compound  space group  case  method  remark  result  observed
(111)-oriented Cu3Au-type Au3Pd surface  -  4.7 Å thin film  PBE  doubtful  density of states within about 0.2 eV of the Fermi level 0.578 states/eV per atom  -
(010)-oriented In3NPAs surface  #8  8.1 Å thin film  r2SCAN  -  surface energy 0.65 J/m²  -
GeSi5N8  Pm  neutral N vacancy (site 5 of 8), 28-atom cell  PBEsol  doubtful  net spin moment of the cell 0.417 μB; largest spin moment on one atom 0.026 μB  -
In6Se5S  #8  -  PBE+D3(BJ)  -  hole mass (harmonic mean over directions) 0.138 m_e  -
(100)-oriented CuCoO4 surface  #65  9.1 Å thin film  PBEsol  -  calculated band gap 0.00 eV  -
(11-20)-oriented WVCN surface  #160  9.0 Å thin film  r2SCAN+rVV10  doubtful: it includes the strain energy of another functional's geometry  surface energy 2.63 J/m²  -
luzonite-type Al0.25Ga0.75As  -  -  PW91  -  shear modulus (Hill average) 40.20 GPa; Young's modulus (Hill average) 99.89 GPa; energy of mixing from GaAs and AlAs in the F-43m structure 2.240 meV/atom; Poisson's ratio (Hill average) 0.242; Vickers hardness (empirical estimate) 6.071 GPa; longitudinal speed of sound in a polycrystal 5.029 km/s  -
L12 Pt3Pd  -  -  r2SCAN  doubtful  density of states within about 0.4 eV of the Fermi level 1.441 states/eV per atom  -
Pb3S2Se  #164  -  HSE03  -  calculated band gap 0.60 eV  -
Ge2Sc2Te5  P-3m1  neutral Te vacancy (next to 3 Ge and 3 Sc), 36-atom cell  rVV10  -  mean outward shift of the defect site's first shell of neighbours -0.191 Å; largest shift of a host atom 0.607 Å  -
BeHg2Zn2Te5  R3m  -  PBE  doubtful: the gap is so narrow that the bands may be crossed or inverted  calculated band gap 0.04 eV  -
alpha-FeSO4  -  -  PBE  -  volume 12.0 Å³ per atom  FeSO4 (Pnma): volume = 11.81 Å³/atom (293 K, diffraction)
γ-GaSe  -  neutral Ga-on-Se antisite defect (site 1 of 2), Se-rich limit, 52-atom supercell  PBE+D3(BJ)  -  defect formation energy 4.23 eV  -
NiIrSi2  #31  -  PBE  -  energy of formation -0.62 eV per atom  -
SnZrS4  -  sheet  PBE  -  ionization potential 6.49 eV  -
ordered Cd0.5Zn0.5O  #31  neutral interstitial O, cell size N_atoms = 32  HSE06  -  calculated widest gap near the Fermi level 1.876 eV; calculated gap between filled and empty levels 1.876 eV  -
Ni16Ti6Ge7  #225  neutral Ge vacancy (site 2 of 2), vs. pure elements, 29 atoms/cell  r2SCAN  -  defect formation energy 2.43 eV  -
(10-10)-oriented 1T-PdTe2 surface  -  14.0 Å thin film  PBEsol  -  density of states within about 0.2 eV of the Fermi level 0.373 states/eV per atom  -
Al4GaInN6  #8  -  r2SCAN  -  lattice constant a 16.64 Å; lattice constant b 3.180 Å; lattice constant c 5.145 Å  -
diamond (C)  -  -  HSE06@PBE  -  calculated smallest direct gap 6.906 eV  smallest direct gap = 7.35 eV (diamond)
ordered Ga0.25Al0.75N  #26  neutral interstitial H, cell size N_atoms = 32  PBE  -  largest shift of a host atom 0.533 Å  -
MgCu2-type W2Zr  -  neutral W-on-Zr antisite defect, cell size N_atoms = 24  r2SCAN  -  density of states within about 0.4 eV of the Fermi level 0.433 states/eV per atom  -
(11-20)-oriented SnP surface  #164  4.2 Å thin film  LDA  -  density of states within about 0.2 eV of the Fermi level 0.475 states/eV per atom  -
(100)-oriented MoSi2-type CuHf2 surface  -  7.8 Å thin film  PBEsol  -  calculated band gap 0.00 eV  -
(100)-oriented SnCuAg2 surface  #31  9.2 Å thin film  LDA  -  density of states within about 0.2 eV of the Fermi level 0.261 states/eV per atom  -
NiPdGeSi  #11  -  PET-OMat-S (machine-learned potential)  -  shear modulus (Hill average) 44.62 GPa; Young's modulus (Hill average) 120.7 GPa; Poisson's ratio (Hill average) 0.352; longitudinal speed of sound in a polycrystal 5.066 km/s; transverse speed of sound in a polycrystal 2.418 km/s; elastic Debye temperature 332.3 K  -
A15 Mo3Al  Pm-3n  neutral Mo-on-Al antisite, 32-atom cell, Mo-rich  PBE  -  defect formation energy 0.83 eV  -
auricupride (AuCu3)  -  (111) slab, 6.4 Å thin film  r2SCAN  -  mean distance to the nearest neighbour 2.585 Å; distance between the film's outermost nuclei 4.404 Å; shortest distance between two atoms 2.555 Å  -
HfSnSiGeO8  I-4m2  -  MACE-MPA-0 (machine-learned potential)  -  shear modulus (Hill average) 75.65 GPa; Young's modulus (Hill average) 201.3 GPa; elastic constant C11 349.1 GPa; elastic constant C12 75.02 GPa; elastic constant C13 137.4 GPa; elastic constant C33 402.6 GPa  -
Be2B  -  (111) film, ~11 Å thick, outermost Be replaced by Mn  r2SCAN  -  density of states within about 0.2 eV of the Fermi level 0.365 states/eV per atom; spin polarisation near the Fermi level -35.34 %; largest spin moment on one atom 3.324 μB  -
CdAl  R-3m  -  PBEsol  -  volume 18.8 Å³ per atom  -
(100)-oriented trirutile Ta2MgO6 surface  -  9.5 Å thin film  PET-MAD-S 1.6 (machine-learned potential)  -  surface energy 1.29 J/m²  -